{"formula": "CuSn4AuBi4", "sg": "C2", "case": "(100) face, film 9.9 angstroms in thickness", "xc": "PBE", "density of states within about 0.2 eV of the Fermi level [states/eV per atom]": 0.393}
{"formula": "Co2NiSi6", "sg": "Immm", "case": "(100) face, film 3.8 angstroms in thickness", "xc": "PBE", "work function [eV]": 4.70}
{"formula": "BiSbTe3", "case": "ultrathin sheet", "xc": "HSE06", "electron affinity [eV]": 4.40}
{"formula": "Sr2MgH6", "sg": "P-3m1", "case": "neutral vacancy on the Sr sublattice, 27-atom cell, μ_i = μ_i(pure element)", "xc": "SevenNet-0 (machine-learned potential)", "formation energy [eV]": 3.07}
{"formula": "SnGe4SeTe4", "sg": "Cm", "xc": "LDA", "remark": "doubtful: the k-points may have missed a band edge, or a crossing of bands", "theoretical widest gap near the Fermi level [eV]": 0.472, "theoretical gap between filled and empty levels [eV]": 0.472}
{"formula": "Sc3InGaN5", "sg": "Cm", "xc": "PET-OMAD-S (machine-learned potential)", "volume [Å³/atom]": 11.1}
{"formula": "AuPb2Sn2", "sg": "Aea2", "xc": "PET-MAD-S 1.6 (machine-learned potential)", "bulk modulus [GPa]": 45}
{"formula": "MoP", "sg": "P3m1", "case": "neutral P interstitial, 36-atom cell, P-rich", "xc": "PBE", "formation energy [eV]": 4.85}
{"formula": "GeSi3", "sg": "C2/m", "xc": "PBEsol", "bulk modulus [GPa]": 88}
{"formula": "GeSiO4", "sg": "P21", "case": "neutral antisite Ge on the Si sublattice, 24-atom cell, μ_i = μ_i(pure element)", "xc": "LDA", "remark": "doubtful", "formation energy [eV]": 3.63}
{"formula": "tetragonal WSi2", "sg": "I4/mmm", "case": "(110) face, film 6.9 angstroms in thickness", "xc": "PW91", "density of states within about 0.2 eV of the Fermi level [states/eV per atom]": 0.720}
{"formula": "MgZn3O4", "sg": "R3m", "xc": "PBEsol", "volume [Å³/atom]": 11.9}
{"formula": "NbTiN2", "sg": "P-3m1", "case": "(10-10) surface, 7.6 Å film", "xc": "PBEsol", "work function [eV]": 4.04}
{"formula": "HfTe2", "sg": "P-3m1", "xc": "PBE+D3(BJ)", "lattice constant a [Å]": 3.882, "lattice constant c [Å]": 6.560, "density [g/cm³]": 8.411, "mean distance to the nearest neighbour [Å]": 2.870, "mean spacing of the layers [Å]": 6.560, "lab value": "a = 3.951, c = 6.658 Å"}
{"formula": "AsSbCl3I3", "sg": "P3", "case": "sheet, 1 layer", "xc": "HSE06", "theoretical band gap [eV]": 3.79}
{"formula": "Mo2Se3S", "case": "ultrathin sheet", "xc": "HSE06", "remark": "doubtful", "electron affinity [eV]": 3.48}
{"formula": "zinc-blende InP", "sg": "F-43m", "case": "(110) surface, 8.3 Å film", "xc": "LDA", "remark": "doubtful: it includes the strain energy of another functional's geometry", "surface energy [J/m2]": 0.81, "lab value": "surface energy = 0.86 J/m² ((110) face, fracture surface energy)"}
{"formula": "rock-salt HfN", "sg": "Fm-3m", "case": "(001) surface, 18.2 Å film", "xc": "WC", "density of states within about 0.2 eV of the Fermi level [states/eV per atom]": 0.303}
{"formula": "TaNbN2", "sg": "Pmm2", "xc": "PBEsol", "formation energy [eV/atom]": -1.37}
{"formula": "Sc2InN3", "sg": "I4/mmm", "case": "neutral vacancy on the In sublattice, 30 atoms per supercell", "xc": "AM05", "remark": "doubtful", "net spin moment of the cell [μB]": 0.404, "largest spin moment on one atom [μB]": 0.034}
{"formula": "SnPtS4", "sg": "P2/m", "case": "sheet, 2 layers", "xc": "PBE0@PBE", "theoretical smallest direct gap [eV]": 2.856}
{"formula": "SnGeSiN4", "sg": "P21/m", "case": "(010) surface, 7.8 Å film", "xc": "PBEsol", "surface energy [J/m2]": 1.91}
{"formula": "HfWN2", "sg": "P-6m2", "case": "vanadium substituting for Hf, sublattice concentration 1/9", "xc": "PBE", "density of states within about 0.4 eV of the Fermi level [states/eV per atom]": 0.243}
{"formula": "cryolite-type Na3ScCl6", "case": "(010) face, film 3.6 angstroms in thickness", "xc": "r²SCAN", "ionization potential [eV]": 7.03}
{"formula": "Ga2AlInO6", "sg": "R3", "xc": "PBE+D3", "bulk modulus [GPa]": 188}
{"formula": "BiSbS3", "sg": "P21/m", "case": "sheet, 1 layer", "xc": "HSE06@PBE", "electron affinity [eV]": 4.92}
{"formula": "ThCr2Si2-type SrCo2P2", "case": "(101) face, film 10.6 angstroms in thickness", "xc": "PBE", "remark": "doubtful: it includes the strain energy of another functional's geometry", "surface energy [J/m2]": 1.08}
{"formula": "SrCa6Pb", "sg": "P4/mmm", "xc": "PBEsol", "lattice constant a [Å]": 5.286, "lattice constant c [Å]": 10.63}
{"formula": "CoPt", "sg": "C2/m", "xc": "PBEsol", "density of states within about 0.2 eV of the Fermi level [states/eV per atom]": 1.084, "mean Fermi velocity [10⁵ m/s]": 3.279, "spin polarisation near the Fermi level [%]": -61.11, "largest spin moment on one atom [μB]": 1.830, "lab value": "CoPt (P4/mmm): ordered moment = 1.7 μB (powder, for Co, neutron diffraction)"}
{"formula": "Zr2SiGe", "sg": "P21/m", "case": "(010) face, film 7.7 angstroms in thickness", "xc": "rev-vdW-DF2", "density of states within about 0.2 eV of the Fermi level [states/eV per atom]": 0.531}
{"formula": "RuPdSi4", "sg": "R-3m", "xc": "PBE", "volume [Å³/atom]": 15.7}
{"formula": "CoCuAl", "case": "(100) surface slab, ~7 Å thick, outermost Al replaced by Ti", "xc": "vdW-DF", "magnetic moment [μB/atom]": 0.13}